First-principles data

Crystal  Symmetry  observed  Theory  Remark  Result
AuNiO2  R-3m  -  BEEF-vdW  -  formation enthalpy -0.58 eV atom⁻¹
AlAsO₄  F4̄3m, #216  AlAsO4 (P3121): volume = 13.63 Å³/atom (293 K, diffraction)  r2SCAN-L  -  volume 20.0 A^3/atom
CsCl-type RhMn  -  volume = 14.20 Å³/atom (diffraction)  DFT-PBEsol  -  volume 13.3 A^3/atom
Mg₄Ag₃RbSb₄  I4mm, #107  -  revTPSS  doubtful: it includes the strain energy of another functional's geometry  mixing energy relative to RbMgSb and AgMgSb in the P4/nmm structure 77.02 meV per atom